Calculated properties

We ran HSEsol on 2H delafossite copper indium oxide and found that its calculated minimum direct band gap is 2.612 eV.
When vacancy-ordered double perovskite potassium hexabromoplatinate(IV) in Fm3̄m (in the unit cell of K₂PtCl₆) is calculated with DFT (PBE), the calculated minimum direct band gap is 0.798 eV.
When ZrHfCa₂S₆ in R3 (under an applied pressure of 2 GPa) is calculated with DFT (PBE), the calculated minimum direct band gap is 1.568 eV.
When CdZn2SeTe2 in Cm is calculated with DFT (LDA), the calculated minimum direct band gap is 0.722 eV.
We ran PBE0+D3(BJ)-ATM on Ga2ScAlO6 in P1 (+1% biaxial strain in the (100) plane) and found that its calculated minimum direct band gap is 5.746 eV.
When LaInSTe in R3m is calculated with HSE06@PBE, the calculated minimum direct band gap is 2.127 eV.
We ran mBJ on orthorhombic strontium fluoride (under +1.2% shear between [001] and [010]) and found that its calculated minimum direct band gap is 9.911 eV.
We ran PBE0@PBE on ordered Sn₀.₅Si₀.₅O₂ in I4₁/a and found that its calculated minimum direct band gap is 4.236 eV.
When Hf₂LaKO₆ in Amm2 is calculated with GW (G₀W₀@PBEsol), the calculated minimum direct band gap is 5.673 eV.
When β-Si3N4 in P63/m (+0.5% uniaxial strain along [0001]) is calculated with DFT (PBE), the calculated minimum direct band gap is 4.374 eV. In experiments on unstrained Si3N4 (cubic spinel, Fd-3m), the band gap is 4.8 eV (powder, soft X-ray absorption and emission spectroscopy).
When Ti₃Lu₄O₁₂ in R3̄ (under biaxial strain of -3% in the (0001) plane) is calculated with PBE0, the calculated minimum direct band gap is 5.550 eV.
When InGaAs2 in P3m1 is calculated with PBE0 (remark: doubtful: the run may have ended in a false, metastable or unconverged electronic or spin state), the calculated minimum direct band gap is 0.455 eV. In experiments on Ga0.5In0.5As (alloy, F-43m), the band gap is 0.72 eV (polycrystal, 300 K, direct, n = 5e16 to 2.5e18 cm-3, photoconductivity).
We ran HSE06@PBE on a 2D slab of WSeTe (ε_biax = -2.4% in plane) and found that its calculated minimum direct band gap is 1.787 eV.
We ran GW (G₀W₀@PBE) on 1T-HfSe2 in P-3m1 and found that its calculated minimum direct band gap is 2.163 eV. Experiment gives it a smallest direct gap of 2.02 eV (1T, reflectivity).
When BeLiSb in P6₃mc is calculated with GW (G₀W₀@PBE), the calculated minimum direct band gap is 1.666 eV.
When cotunnite-type stannous chloride (ε_biax = +4.5% in the (100) plane, all other strains zero) is calculated with HSE06@PBE, the calculated minimum direct band gap is 4.175 eV. Experimentally, unstrained SnCl2 (Pnma) has a band gap of 3.9 eV (300 K, diffuse reflectance).
When Al4PAs3 in Cm is calculated with DFT (r2SCAN), the calculated minimum direct band gap is 2.192 eV.
When Ge₂Y₂Te₅ in P3̄m1 (under biaxial strain of +1.5% in the (0001) plane) is calculated with r²SCAN+rVV10, the calculated minimum direct band gap is 0.967 eV.
When SnSiC2 in R3m (on the lattice of PbSiC2) is calculated with PBE0@PBE, the calculated minimum direct band gap is 3.376 eV.
We ran PBE0 on SnTiO₄ in I4̄m2 and found that its calculated minimum direct band gap is 4.946 eV.
We ran PBE+D3 on cubic perovskite cesium lead bromide (under an applied pressure of 0.5 GPa) and found that its calculated minimum direct band gap is 1.460 eV.
When ordered Ga₀.₈₇₅Al₀.₁₂₅N in Cm is calculated with HSE06@PBE, the calculated minimum direct band gap is 3.218 eV.
We ran TASK on SrIn2SbP in P63mc and found that its calculated minimum direct band gap is 0.552 eV.
When ScSi2NbO8 in I-4m2 (on the lattice of LuSi2NbO8) is calculated with DFT (r2SCAN), the calculated minimum direct band gap is 3.130 eV.
We ran HSE06@PBE on K₂BiAsSnS₆ in P3 and found that its calculated minimum direct band gap is 2.244 eV.
We ran WC on CdZnTe2 in P3m1 and found that its calculated minimum direct band gap is 0.603 eV.
When 4H-zinc sulfide (relaxed from P63mc polymorph 1) is calculated with optB88-vdW, the calculated minimum direct band gap is 1.992 eV. In the lab, it shows a band gap of 3.85 eV (4H).
We ran HSE06@PBE on a sheet of Hg3Pb2SiCl18 and found that its calculated minimum direct band gap is 2.511 eV.
We ran hybrid DFT (HSE06) on Ti₂LuCsO₆ in Amm2 and found that its calculated minimum direct band gap is 4.528 eV.
When Ge₈SSe₄Te₃ in Pm is calculated with hybrid DFT (HSE06), the calculated minimum direct band gap is 1.116 eV.
We ran hybrid DFT (HSE06) on a 2D slab of WSSe and found that its calculated minimum direct band gap is 2.372 eV.
We ran SCAN on AlSc₅Y₂N₈ in C222 and found that its calculated minimum direct band gap is 0.573 eV.